{"formula": "Al3PAsSb", "sg": "P3m1", "xc": "HSE06 hybrid DFT", "computed direct band gap [eV]": 1.401}
{"formula": "Co₂NbSi₂", "sg": "I4/mmm, #139", "xc": "HSE06 hybrid DFT", "K_0 [GPa]": 232}
{"formula": "ScPd2Cu", "sg": "P4/mmm", "xc": "PET-OMAD-S (machine-learned potential)", "cell volume per atom [Å3/atom]": 15}
{"formula": "KBrF₂", "sg": "P6₃/mmc, #194", "xc": "r2SCAN meta-GGA", "volumetric mass density [g/cm³]": 2.731, "average nearest-neighbor distance ⟨d_NN⟩ [Å]": 2.155, "lattice parameter a [Å]": 4.321, "length of lattice vector c [Å]": 11.81, "mean distance between the F site and its first-shell neighbors [Å]": 1.980}
{"formula": "MgYAu₂Hg₂", "sg": "P-3m1, #164", "xc": "DFT (PBEsol)", "K_0 [GPa]": 88}
{"formula": "ordered CsK₀.₅Rb₀.₅AgSb", "sg": "Pm, #6", "xc": "DFT (PBEsol)", "cell volume per atom [Å3/atom]": 38}
{"formula": "ordered Sc₀.₇₅Al₀.₂₅N", "sg": "C2/m, #12", "case": "biaxial ε_∥ = -0.75%, (001) plane", "xc": "r2SCAN meta-GGA", "maximum first-shell bond length around nitrogen [Å]": 2.276, "strain perpendicular to the (001) plane [%]": 0.462}
{"formula": "EuAs₂O₄I", "sg": "P4/mmm, #123", "xc": "HSE06 hybrid DFT", "remark": "without LO-TO splitting", "highest-frequency Γ mode without LO–TO splitting [1/cm]": 558}
{"formula": "ilmenite-type MgGeO3", "sg": "R-3", "case": "-1.5% biaxial strain in the (10-10) plane", "xc": "HSE06 hybrid DFT", "cell volume per atom [Å3/atom]": 9, "experiment": "unstrained MgGeO3 (R-3): volume 9.67 Å³/atom (diffraction)"}
{"formula": "Ta₂TiSi₃C₆", "sg": "P3m1, #156", "xc": "r2SCAN meta-GGA", "cell volume per atom [Å3/atom]": 12}
{"formula": "GaAl4As4Sb", "sg": "Imm2", "xc": "DFT-LDA", "orientationally averaged effective hole mass (harmonic average) [m₀]": 0.196}
{"formula": "WC-type hafnium monosulfide", "sg": "P-6m2, #187", "case": "biaxial ε_∥ = -1.2%, (11-20) plane", "xc": "DFT-LDA", "electronic DOS in a window of about ±0.2 eV centered on the Fermi energy [states/eV per atom]": 0.074}